optB88-vdW predicts that the (010) surface of Ga2AlAs3 (Imm2) (6.0 Å film) has a calculated minimum direct band gap of 0.785 eV.

HSE06@PBE predicts that a 2D form of hexagonal BiTeCl (P6₃mc) (3 layers) has a calculated minimum direct band gap of 1.049 eV. As measured, BiTeCl (P63mc) has a band gap of 0.77 eV (an absorption edge that doping may raise slightly, at 5 K, by infrared transmission, on thin flakes).